DFT results

At the HSE06@PBE level, a (110)-oriented surface of beta-CSi (H-terminated 12.3 Å slab) shows an electron affinity of 2.90 eV. According to DFT-PBE, ZrWC [P3m1] has a density of states within about 0.4 eV of the Fermi level of 0.565 states/eV per atom. According to DFT-PBE, hexagonal close-packed Lu has a lattice constant a of 3.507 Å, a lattice constant c of 5.473 Å, a density of 9.970 g/cm³, a mean distance to the nearest neighbour of 3.404 Å and a shortest distance between two atoms of 3.404 Å. Experimentally, Lu (P63/mmc) has a = 3.504, c = 5.55 Å (A3 (hP2), 293 K) and a density of 9.842 g/cm³ (293 K, X-ray). At the DFT-PBEsol level, a sheet of MoO2 (molybdenum oxide) shows an ionization potential of 6.68 eV. At the DFT-PBE level, a (0001)-oriented surface of hexagonal TaGe2 (tantalum germanide) [P6_222, #180] (film thickness 17.9 Å) (remark: doubtful: it includes the strain energy of another functional's geometry) shows a surface energy of 1.65 J/m². At the DFT (LDA) level, a (100) film of ordered PtGe0.5Si0.5 (film thickness ~7 Å, plane indexed on the ordered lattice, Sn replacing the outermost Ge atoms) shows a density of states within about 0.2 eV of the Fermi level of 0.399 states/eV per atom. At the DFT (r2SCAN) level, wurtzite InP [P6_3mc, #186] shows a lattice constant a of 4.169 Å, a lattice constant c of 6.845 Å, a density of 4.699 g/cm³, a mean distance to the nearest neighbour of 2.556 Å and a shortest distance between two atoms of 2.556 Å. When InP (F-43m) is measured, the density is 4.81 g/cm³. When InP (P63mc) is measured, a = 4.142, c = 6.801 Å (nanostructure, X-ray diffraction). At the DFT-PBEsol level, a sheet of GeSb2Te4 shows a lattice constant a of 4.190 Å and a height between the outermost atoms of 10.93 Å. At the DFT (r2SCAN) level, Ag2Al3 [C2/m] shows a density of states within about 0.2 eV of the Fermi level of 0.272 states/eV per atom. At the DFT (r2SCAN) level, a (0001) film of RuIr (about 9 Å thick ({0001} on the underlying hexagonal axes), with Ag for the outermost Ir) (remark: doubtful: the average over energy may be far from the value at the Fermi level itself, and can even change the other way) shows a density of states within about 0.2 eV of the Fermi level of 0.863 states/eV per atom. At the RPBE level, a (010)-oriented surface of orthorhombic FeNiB2 (iron nickel boride) [Amm2, #38] (film thickness 4.3 Å) shows a work function of 4.32 eV. At the AM05 level, a (001)-oriented surface of monoclinic Fe-Co compound FeCo3 [C2/c, #15] (film thickness 4.0 Å) shows a density of states within about 0.2 eV of the Fermi level of 1.338 states/eV per atom, a spin polarisation near the Fermi level of -70.26 % and a largest spin moment on one atom of 2.675 μB.